First-principles data

Within r2SCAN, NbPO5 (space group P4/nmm) (remark: doubtful) is found to have a directionally averaged hole effective mass (harmonic mean) of 2.008 m_e.

ordered MgS0.5Se0.5 (space group #166) (under biaxial strain of +1.2% in the (11-20) plane) was studied in PBEsol, where its directionally averaged hole effective mass (harmonic mean) equals 0.391 m_e, its E_strain equals 2.506 meV/atom and its average in-plane stress (tensile positive) equals 1.752 GPa.

Within TASK, ordered In0.75Ga0.25Te (space group #156) (under biaxial strain of -1% in the (0001) plane) is found to have a directionally averaged hole effective mass (harmonic mean) of 0.273 m_e.

La4Y2O9 (space group C2/m) was studied in r2SCAN, where its directionally averaged hole effective mass (harmonic mean) equals 1.773 m_e.

Within r2SCAN, sodium carbonate (space group #12) (remark: doubtful) is found to have a directionally averaged hole effective mass (harmonic mean) of 3.090 m_e.

ScGaMgO4 (space group #160) (under biaxial strain of +4.5% in the (10-10) plane) was studied in r2SCAN+rVV10, where its directionally averaged hole effective mass (harmonic mean) equals 1.367 m_e.

Within LDA, Pb3Hg3Zn2Se8 (space group #35) is found to have a directionally averaged hole effective mass (harmonic mean) of 0.597 m_e.

ordered Ga0.8Al0.2P0.2As0.8 (space group #119) was studied in PBEsol, where its directionally averaged hole effective mass (harmonic mean) equals 0.133 m_e.

Measurements on unstrained GeS (orthorhombic layered, Pnma) find a hole mass of 2.44 m_e (along c, 77 K, ARPES). Within rev-vdW-DF2, orthorhombic germanium monosulfide (under biaxial strain of -0.5% in the (100) plane) is found to have a directionally averaged hole effective mass (harmonic mean) of 0.485 m_e, an E_strain of 0.451 meV/atom and an average in-plane stress (tensile positive) of -0.540 GPa.

HfZr2O6 (space group #164) was studied in RPBE, where its directionally averaged hole effective mass (harmonic mean) equals 0.725 m_e.

Within r2SCAN, LaYCr2O6 (space group R3) (at 5 GPa) is found to have a directionally averaged hole effective mass (harmonic mean) of 3.889 m_e and a maximum atom-resolved spin moment of 2.740 μ_B.

Sc2Ge2Te5 (space group #164) (P = 6 GPa) was studied in GLLB-SC, where its directionally averaged hole effective mass (harmonic mean) equals 0.160 m_e.

sodium chromite (space group #12) was studied in PBE, where its directionally averaged hole effective mass (harmonic mean) equals 2.505 m_e and its maximum atom-resolved spin moment equals 2.733 μ_B.

ordered SrHf0.5Ti0.5O3 (space group #123) (P = 12 GPa) was studied in PBEsol (remark: doubtful), where its directionally averaged hole effective mass (harmonic mean) equals 1.155 m_e.

Sr2PbTiO6 (space group P4mm) was studied in rSCAN, where its directionally averaged hole effective mass (harmonic mean) equals 1.458 m_e.

Experiment gives unstrained C (diamond, Fd-3m) a hole mass of 0.75 m_e (300 K, density-of-states). diamond (carbon) (under biaxial strain of -2% in the (001) plane) was studied in GFN1-xTB (tight binding), where its directionally averaged hole effective mass (harmonic mean) equals 0.408 m_e, its E_strain equals 17.36 meV/atom and its average in-plane stress (tensile positive) equals -25.70 GPa.